Al1 In3 Sc2 Te8 (C2/m) by BEEF-vdW -> average DOS within approximately ±0.4 eV of the Fermi level 0.405 states/eV per atom
N7 P1 Ti5 Zr3 (C222), middle dopant pair by HSE06 hybrid DFT -> average DOS within approximately ±0.4 eV of the Fermi level 0.374 states/eV per atom
beta-W-type Nb3In by HSE12 -> average DOS within approximately ±0.4 eV of the Fermi level 0.960 states/eV per atom
hexagonal ZrO (P-62m), Pt substituting for Zr (3-fold site), 16.7% Pt by HSE06 hybrid DFT -> average DOS within approximately ±0.4 eV of the Fermi level 0.150 states/eV per atom
Mg3Zn2Sn (P4/mmm), neutral Zn vacancy, 54-atom cell by optB88-vdW (remark: doubtful) -> average DOS within approximately ±0.4 eV of the Fermi level 0.345 states/eV per atom
Cr3Si-type Mo3Sn, Al substituting for Mo (AlMo), 1 out of 24 by rev-vdW-DF2 -> average DOS within approximately ±0.4 eV of the Fermi level 0.568 states/eV per atom
Ga3 Nb1 Zr4 (I4/mcm), Ta substituting for Zr (TaZr), x_Ta = 4.17% by r2SCAN meta-GGA -> average DOS within approximately ±0.4 eV of the Fermi level 0.893 states/eV per atom
Ni2 Sc5 Sn1 (Fmmm), neutral Sc vacancy defect (VSc) (3-fold site), calculated in a cell of 32 atoms by r2SCAN meta-GGA -> average DOS within approximately ±0.4 eV of the Fermi level 0.985 states/eV per atom
Al5 Ca2 Ga2 (P4/mmm), neutral Al vacancy defect (VAl) (12-fold site), calculated in a cell of 36 atoms by rev-vdW-DF2 -> average DOS within approximately ±0.4 eV of the Fermi level 0.353 states/eV per atom
Ca1 Ga1 In3 Ti2 (Fmm2) by r2SCAN meta-GGA -> average DOS within approximately ±0.4 eV of the Fermi level 0.760 states/eV per atom, Voigt–Reuss–Hill shear modulus 45.63 GPa, isotropic Young's modulus in the Voigt–Reuss–Hill (VRH) scheme 114.5 GPa, ΔH_mix relative to CaTi2Ga4 (I4/mmm) and CaTi2In4 (I4/mmm) 18.29 meV/atom, ν_H 0.255, longitudinal sound speed in the polycrystalline material 4.726 km/s
Ba1 Co4 P4 Y1 (P4/mmm), neutral N interstitial (N_i), calculated in a cell of 40 atoms by DFT (PBEsol) -> average DOS within approximately ±0.4 eV of the Fermi level 0.691 states/eV per atom, spin polarization near the Fermi level 7.24 %, net μ_spin per cell 3.138 Bohr magnetons, maximum atom-resolved spin moment 0.216 Bohr magnetons
Sc4AsSb3 (Cmmm), neutral H interstitial, 32-atom cell by r2SCAN+D3(BJ)-ATM (remark: doubtful: the average over energy may be far from the value at the Fermi level itself, and can even change the other way) -> average DOS within approximately ±0.4 eV of the Fermi level 0.183 states/eV per atom
As1 Rh2 Si1 Sr1 (I4mm), neutral Si vacancy defect (VSi), calculated in a cell of 25 atoms by r2SCAN meta-GGA -> average DOS within approximately ±0.4 eV of the Fermi level 0.426 states/eV per atom
As1 Hg1 Sb1 Sn3 (P21/m) by HISS -> average DOS within approximately ±0.4 eV of the Fermi level 0.387 states/eV per atom
Ca2 Mg1 Zn3 (P63/mmc), neutral Mg vacancy defect (VMg), calculated in a cell of 36 atoms by r2SCAN meta-GGA -> average DOS within approximately ±0.4 eV of the Fermi level 0.529 states/eV per atom
In3 Mg4 (P63/m), Si substituting for In (SiIn), x_Si = 8.33% by TM -> average DOS within approximately ±0.4 eV of the Fermi level 0.413 states/eV per atom
ScCoFeSi2 (I-4m2) by HSE06 hybrid DFT -> average DOS within approximately ±0.4 eV of the Fermi level 0.329 states/eV per atom
Ga4 Ni1 Sr2 Zn3 (C222) by r2SCAN+SOC -> average DOS within approximately ±0.4 eV of the Fermi level 0.446 states/eV per atom
Mo3 Ni2 W3 (P4mm), neutral Ni vacancy defect (VNi) (next to 8 Mo and 4 W), calculated in a cell of 32 atoms by mBEEF -> average DOS within approximately ±0.4 eV of the Fermi level 0.856 states/eV per atom
Nb1 Se5 Te3 W3 (P3m1), neutral Se vacancy defect (VSe) (site 1 of 5), calculated in a cell of 36 atoms by r2SCAN meta-GGA -> average DOS within approximately ±0.4 eV of the Fermi level 0.269 states/eV per atom
Pt3 Si1 (Pnma), Co substituting for Pt (CoPt) (site 2 of 2), 1 out of 24 by DFT (PBEsol) -> average DOS within approximately ±0.4 eV of the Fermi level 0.386 states/eV per atom, spin polarization near the Fermi level -11.69 %, net μ_spin per cell 0.521 Bohr magnetons, maximum atom-resolved spin moment 0.621 Bohr magnetons
As1 Mn1 Pt5 (P4/mmm) by DFT (PBEsol) -> average DOS within approximately ±0.4 eV of the Fermi level 0.490 states/eV per atom, spin polarization near the Fermi level 36.27 %, maximum atom-resolved spin moment 3.832 Bohr magnetons, orbital magnetic moment μ_L of the most magnetic species 0.024 Bohr magnetons
Mn6 Sn6 Zr1 (P6/mmm) by r2SCAN meta-GGA -> average DOS within approximately ±0.4 eV of the Fermi level 0.664 states/eV per atom, spin polarization near the Fermi level -40.01 %, maximum atom-resolved spin moment 3.728 Bohr magnetons [lab value: ordered moment 2.11 μB (powder, for Mn, 2 K, neutron diffraction)]
Al1 Hf1 Ni1 Pd1 (P-6m2) by DFT (PBEsol) -> average DOS within approximately ±0.4 eV of the Fermi level 0.555 states/eV per atom
Al3 Ti1 Zr2 (P63/mmc), neutral Al antisite on the Zr site (AlZr), calculated in a cell of 36 atoms by r2SCAN+SOC -> average DOS within approximately ±0.4 eV of the Fermi level 0.788 states/eV per atom
Mo7 Ti1 (R-3m), neutral Ti antisite on the Mo site (TiMo) (site 2 of 3), calculated in a cell of 32 atoms by SG4 -> average DOS within approximately ±0.4 eV of the Fermi level 0.599 states/eV per atom
Ti1 W7 (Im-3m) by r2SCAN-L -> average DOS within approximately ±0.4 eV of the Fermi level 0.458 states/eV per atom
Ta2TiSiC4 (P3m1), Sc substituting for Ta (site 1 of 2), 1 in 8 by DFT (PBEsol) -> average DOS within approximately ±0.4 eV of the Fermi level 0.304 states/eV per atom
Ca2 Mg3 Y1 (P4/mmm) by GAM -> average DOS within approximately ±0.4 eV of the Fermi level 0.909 states/eV per atom
B1 Co1 N1 Sc1 (P4/nmm), neutral Co antisite on the Sc site (CoSc), calculated in a cell of 32 atoms by r2SCAN meta-GGA -> average DOS within approximately ±0.4 eV of the Fermi level 0.391 states/eV per atom, spin polarization near the Fermi level -37.92 %, maximum atom-resolved spin moment 2.159 Bohr magnetons
Hf1 Mg1 Sc2 (R-3m) by r2SCAN meta-GGA -> average DOS within approximately ±0.4 eV of the Fermi level 1.127 states/eV per atom
Al9 Ir3 Mo7 Pt3 W2 (P1) by DFT (PBEsol) -> average DOS within approximately ±0.4 eV of the Fermi level 0.769 states/eV per atom, ΔH_mix relative to Mo3IrPtAl3 (P3) and W3IrPtAl3 (P3) 0.081 meV/atom